Compound & Space group & Case & observed & Theory & Remark & Atomic volume [Å3/atom] \\
\hline
PbSiAs2 & R3m, No. 160 & - & - & PBE+D3(BJ) & - & 28.4 \\
MoSi3C4 & Cm, No. 8 & uniaxial strain ε = -1% along [001] & - & GGA-PBE & - & 11.1 \\
W2NbTaO8 & Cmm2, No. 35 & (010) in-plane biaxial strain of +1% & - & PET-OMat-S (machine-learned potential) & doubtful: it relaxed to a cell whose proportions differ from the given one's by over 8% & 12.8 \\
TaNbCN & P3m1 & +0.5% uniaxial strain along [1-100] & - & GGA-PBE & - & 11.3 \\
33R-SiC & - & uniaxial strain ε = -1.5% along [11-20] & unstrained SiC (P3m1): volume 10.34 Å³/atom (diffraction) & r²SCAN & - & 10.2 \\
Al3Ti2C4 & P63/mmc, No. 194 & - & - & LDA & - & 10.3 \\
TiLaO2Se & P4/mmm, No. 123 & - & - & GGA-PBE & - & 16.6 \\
NbScCa2O6 & Pmm2, No. 25 & - & - & GGA-PBEsol & - & 13.1 \\
HfTiSe4 & R-3m & - & - & MACE-MPA-0 (machine-learned potential) & - & 20.8 \\
Pd2CuSn & P-6m2 & - & - & GGA-PBEsol & - & 17.6 \\
In3P2As & P3m1, No. 156 & (0001) in-plane biaxial strain of -1.5% & - & SevenNet-l3i5 (machine-learned potential) & - & 26.9 \\
InAlBi2 & Pmmm & - & - & PET-MAD-S 1.6 (machine-learned potential) & - & 27.9 \\
GaIn4PAs4 & I4mm, No. 107 & - & - & GGA-PBE & - & 22.5 \\
ReMoS3Se & Pm, No. 6 & - & - & PBE+D3(BJ) & - & 17.6 \\
Ti & Im-3m & - & volume 17.68 Å³/atom (298 K, diffraction) & GGA-PBE & - & 17.3 \\
BiSbTe3 & Cc & - & - & PET-OMAD-S (machine-learned potential) & - & 31.9 \\